HSE06 predicts that CsK$_3$Au$_2$Sb$_2$ [Pm] has a calculated VBM–CBM gap of 1.2 eV.
HSE06 gives SiGe$_7$ [P-4m2] (8 GPa) a calculated VBM–CBM gap of 0.8 eV.
In experiments on YTaO4 (C2/c), the band gap is 5.0 eV (transmittance). HSE06 gives M-type yttrium tantalate a calculated VBM–CBM gap of 5.7 eV.
r²SCAN predicts that Hf$_3$BN$_2$ [Immm] ((001) in-plane biaxial strain of -0.75%) has a calculated VBM–CBM gap of 0.0 eV.
In experiments on TiSe2 (P-3m1), the band gap is 0.07 eV. LDA gives titanium diselenide (TiSe$_2$) [R-3m] a calculated VBM–CBM gap of 0.0 eV.
HSE06 gives CuAu-ordered GaAlN$_2$ [P-4m2] (12 GPa) a calculated VBM–CBM gap of 4.6 eV.
Measurements on NbSe2 (P63/mmc) find a band gap of 0 eV (a metal, no gap). rVV10 gives 1T-niobium diselenide [P-3m1] a calculated VBM–CBM gap of 0.0 eV.
r2SCAN50 predicts that Sn2PtS4Se2 [C2/m] (-0.5% biaxial strain in the (100) plane) has a calculated VBM–CBM gap of 3.2 eV.
HSE06 gives In$_7$PAs$_4$Sb$_2$ [R3m] a calculated VBM–CBM gap of 0.0 eV.
GGA-PBEsol predicts that LaAgO$_3$ [R-3c] has a calculated VBM–CBM gap of 0.0 eV.
HSE12 gives Co$_6$Zn$_3$Si$_2$Ge [Cmmm] ((001) in-plane biaxial strain of +1%) a calculated VBM–CBM gap of 0.0 eV.
LAK gives CdPbAs$_2$ [P-4m2] (in the CdSnAs$_2$ lattice) a calculated VBM–CBM gap of 0.0 eV.
HSE06 predicts that YScIn$_2$N$_4$ [I-4m2] ((001) in-plane biaxial strain of +4.5%) has a calculated VBM–CBM gap of 2.2 eV.
When Hf2InC (211 MAX phase, P63/mmc) is measured, the band gap is 0 eV (a metal, no gap). HSE06 predicts that hafnium indium carbide (Hf$_2$InC) [R-3m] has a calculated VBM–CBM gap of 0.0 eV.
HISS gives Sr2AuAg [P4/mmm] a calculated VBM–CBM gap of 0.0 eV.
HSE06 predicts that Ag2ZnGeTe4 [I-4] has a calculated VBM–CBM gap of 0.9 eV.
LDA predicts that Mg$_2$ZnAs$_2$ [P3m1] ((0001) in-plane biaxial strain of -1.5%) has a calculated VBM–CBM gap of 0.4 eV.
sX-LDA gives BeZn$_4$S$_3$Te$_2$ [R3m] a calculated VBM–CBM gap of 1.1 eV.
In the lab, MgGeN2 (Pna21) shows a band gap of 4.28 eV (film, optical transmittance). HSE06 gives magnesium germanium nitride (MgGeN$_2$) [I-42d] a calculated VBM–CBM gap of 4.0 eV.
HSE06 gives TiNi2Si2 [P4/mbm] (on the lattice of MoNi2Si2) a calculated VBM–CBM gap of 0.0 eV.
HISS gives Li$_3$Tl [Fm-3m] ((111) in-plane biaxial strain of -0.5%) a calculated VBM–CBM gap of 0.0 eV.
r²SCAN predicts that BaSeBr [Immm] has a calculated VBM–CBM gap of 1.9 eV.
HSEsol gives YCuAg [C2/m] a calculated VBM–CBM gap of 0.0 eV.
HSE06 predicts that Pd$_7$Li [Fm-3m] has a calculated VBM–CBM gap of 0.0 eV.
PBEsol+D3(BJ) gives Al$_4$PAs$_3$ [R3m] a calculated VBM–CBM gap of 1.3 eV.
PBEsol+D3 gives CuSiSO2 [Pmc21] a calculated VBM–CBM gap of 0.0 eV.
PBEsol+DMFT predicts that BaNiPF [P4/nmm] (+1.6% (001) biaxial strain, out-of-plane dimension fixed) has a calculated VBM–CBM gap of 0.0 eV.
GGA-PBEsol gives Li$_2$Cd$_2$BrCl$_5$ [P1] a calculated VBM–CBM gap of 2.9 eV.
HSE06 gives KGeSb [R3m] a calculated VBM–CBM gap of 0.8 eV.
r²SCAN predicts that Cs$_2$Ga$_2$As$_2$O [C2/m] (+6.75% [100]/[010] shear strain) has a calculated VBM–CBM gap of 1.3 eV.
HISS+SOC predicts that LaSnC [P4/nmm] has a calculated VBM–CBM gap of 0.0 eV.
HSE06 predicts that CsAlSe$_2$ [Ama2] has a calculated VBM–CBM gap of 3.5 eV.